Computed values

## AlAgTe$_2$ (I$\bar{4}$2d, No. 122), under an applied pressure of 1.5 GPa
HSE06 results
calculated E$_{gap}$: 2.2 eV
measured: AlAgTe2 (I-42d) at ambient pressure: band gap = 2.35 eV

## TaRh2 (Immm)
HSE06 results
calculated E$_{gap}$: 0.0 eV

## Mg$_2$PN$_3$ (Cmc2$_1$, No. 36)
HSE06 results
calculated E$_{gap}$: 5.1 eV
measured: band gap = 5.3 eV (powder, N K-edge X-ray emission and absorption spectroscopy)

## ordered GaSe$_{0.5}$S$_{0.5}$ (Cm, No. 8), -3% uniaxial strain parallel to [100]
vdW-DF2 results
calculated E$_{gap}$: 1.2 eV

## NiZnC6N6 (Fm-3m)
PBEsol+DMFT results
calculated E$_{gap}$: 3.0 eV

## InHg$_2$Y$_2$ (P4/mbm, No. 127), biaxially strained by -3% in the (100) plane
r²SCAN results
calculated E$_{gap}$: 0.0 eV

## CuCoRu$_2$Ti$_4$ (Amm2, No. 38)
PBEsol+DMFT results
calculated E$_{gap}$: 0.0 eV

## Rh$_3$CoSb$_4$P$_4$ (P1, No. 1), in the unit cell of CoRh$_3$As$_4$P$_4$
AM05 results
calculated E$_{gap}$: 0.3 eV

## Al$_2$Ni$_3$PdTi$_2$ (P3m1, No. 156), -1% uniaxial strain parallel to [1$\bar{1}$00]
PBEsol results
calculated E$_{gap}$: 0.0 eV

## Ni$_2$ZrSi$_2$ (I4/mmm, No. 139), biaxially strained by -1% in the (100) plane
HSE06 results
calculated E$_{gap}$: 0.0 eV

## TiPb$_2$O$_4$ (I4/mmm, No. 139), under an applied pressure of 3 GPa
RS-DDH results
calculated E$_{gap}$: 2.3 eV

## CrLaS$_3$ (R$\bar{3}$, No. 148)
HSE06 results
calculated E$_{gap}$: 1.4 eV